Computed values

## BC₃K₂N₃ (010) in Fdd2, #43, slab thickness = 10.0 Å
r2SCAN+rVV10 results
calculated minimum direct energy gap: 2.637 eV

## AlAuS₂ in C2/c, #15
HSE12s results
calculated minimum direct energy gap: 2.165 eV

## CaMg2P2O8 in P-3, (10-11) surface, 3.8 Å film
HSE results
calculated minimum direct energy gap: 6.203 eV

## AgInSeTe (112̄0) in R3m, #160, slab thickness = 6.7 Å
r²SCAN results
calculated minimum direct energy gap: 0.788 eV

## S₆Sn₂Zr in P3̄1m, #162, isolated sheet, 3L
HSE06+D3 results
calculated minimum direct energy gap: 1.820 eV

## ordered Mg₀.₄Zn₀.₆Se in I4̄m2, #119
GGA-PBEsol results
calculated minimum direct energy gap: 1.635 eV

## ordered Mg₀.₅Cd₀.₅S (010) in Pmmn, #59, slab thickness = 13.2 Å
HSE results
calculated minimum direct energy gap: 2.276 eV

## ordered MoS₀.₅Se₁.₅ in Pmc2₁, #26
r2SCAN+D3(BJ) results
calculated minimum direct energy gap: 1.391 eV

## Sc₂Te₃ in Immm, #71
HSE results
calculated minimum direct energy gap: 1.310 eV

## GeHfO₈Ti₂ in Immm, #71
HSE results
calculated minimum direct energy gap: 3.516 eV

## MgAgCl3 in P21/m, (110) surface, 13.1 Å film
HSE results
calculated minimum direct energy gap: 4.220 eV

## Sb₂SiTe₄ in R3̄m, #166, isolated sheet, 2L
DFT-LDA results
calculated minimum direct energy gap: 0.437 eV

## Ca2CrN3 in P-1, (100) surface, 14.1 Å film
HISS results
calculated minimum direct energy gap: 2.623 eV

## antifluorite CMg₂ (110), slab thickness = 11.5 Å
HISS results
calculated minimum direct energy gap: 1.496 eV

## ordered Sn₀.₅Ge₀.₅Se in P2₁/m, #11
vdW-DF-C09 results
calculated minimum direct energy gap: 0.952 eV

## ordered Mg₀.₅Cd₀.₅S₀.₅Se₀.₅ (010) in Cm, #8, slab thickness = 8.3 Å
HISS results
calculated minimum direct energy gap: 3.641 eV

## CuH₂K (110) in C2/m, #12, slab thickness = 16.6 Å
HISS results
calculated minimum direct energy gap: 3.093 eV

## Br₅Na₂Tl₃ (100) in C2/m, #12, slab thickness = 12.7 Å
GW (G0W0 from r2SCAN) results
calculated minimum direct energy gap: 5.311 eV

## CdGa₂O₆Sn (001) in C2/c, #15, slab thickness = 11.1 Å
HSE results
calculated minimum direct energy gap: 2.410 eV

## In2ZrSe3 in P21/m
sX-LDA results
remark: doubtful: the gap is so narrow that the bands may be crossed or inverted
calculated minimum direct energy gap: 0.086 eV

## BrHK₂O (100) in P2₁/m, #11, slab thickness = 12.6 Å
HSE results
calculated minimum direct energy gap: 4.758 eV

## Ag₂F₈PdSn (110) in P1̄, #2, slab thickness = 11.2 Å
HSEsol results
calculated minimum direct energy gap: 2.813 eV

## ordered GaSe₀.₇₅S₀.₂₅ in Cm, #8, isolated sheet, 1 ML
HSE06@PBE results
calculated minimum direct energy gap: 3.058 eV

## β-InSe
rev-vdW-DF2 results
calculated minimum direct energy gap: 0.225 eV
expt.: band gap = 1.28 eV

## ordered Sn₀.₈Ge₀.₂Se (100) in I4, #79, slab thickness = 13.9 Å
HSE results
calculated minimum direct energy gap: 0.687 eV

## CuOPTh (100) in P4/nmm, #129, slab thickness = 7.7 Å
HSEsol results
calculated minimum direct energy gap: 0.665 eV

## SeTe₂Zn₃ (010) in Cc, #9, slab thickness = 18.8 Å
DFT-LDA results
calculated minimum direct energy gap: 1.278 eV

## Rb2CdF2Cl2 in I4/mmm
HSE results
calculated minimum direct energy gap: 5.554 eV
orientationally averaged effective hole mass (harmonic average): 3.759 mₑ

## Se₄SnZr in Imm2, #44, isolated sheet, 1 ML
HSE results
calculated minimum direct energy gap: 1.709 eV

## Cd₂HgSSe₂ in I4̄m2, #119
GGA-PBEsol results
remark: doubtful: the gap is so narrow that the bands may be crossed or inverted
calculated minimum direct energy gap: 0.034 eV

## BaBiO₆Rh (112̄0) in P312, #149, slab thickness = 5.4 Å
GGA-PBEsol results
calculated minimum direct energy gap: 0.402 eV

## AuBaS₃Sc (110) in Cmcm, #63, slab thickness = 7.6 Å
GGA-PBEsol results
calculated minimum direct energy gap: 1.780 eV